Simulation summary

Compound  Symmetry  Case  Theory  Remark  Result  experiment
tetragonal YRh2PtB  P4/mmm, no. 123  lattice fixed to that of LaRh2PtB  r²SCAN  doubtful  phonon-limited in-plane resistivity ρab at 300 K 14.55 micro-ohm cm; phonon-induced electrical resistivity in the c direction at 300 K 35.91 micro-ohm cm; dimensionless electron–phonon coupling λel-ph 0.060; electronic mean free path ℓ at 300 K 90.89 nm  -
trigonal K3HCl2  P-3m1, no. 164  -  PBEsol  -  cell volume per atom 27.9 Å^3/atom  -
tetragonal CaHf2Ir2  I4/mmm, no. 139  -  r²SCAN-L  -  density of states N(E) averaged over approximately EF ± 0.2 eV 0.673 states/eV per atom  -
cubic AgZnSn  F-43m, no. 216  -  PBEsol  without LO-TO splitting  top zone-centre optical mode 156 1/cm  -
hexagonal ZrO  -  -  r²SCAN  -  cell volume per atom 12.9 Å^3/atom  ZrO (Fm-3m): volume 12.33 Å³/atom (diffraction)
monoclinic CuAl5  C2/m, no. 12  -  optB86b-vdW  -  cell volume per atom 15.5 Å^3/atom  -
rhombohedral Al2O3  R3m, no. 160  under biaxial strain of +3% in the (0001) plane  HSE06  -  calculated direct band gap 5.472 eV  unstrained Al2O3 (R-3c): band gap 8.8 eV
WP2  C2/m  -3% biaxial strain in the (100) plane  PET-OMat-S (machine-learned potential)  without LO-TO splitting  top zone-centre optical mode 463 1/cm  unstrained WP2 (C2/m): highest zone-centre phonon 508 cm⁻¹ (single crystal, Raman scattering)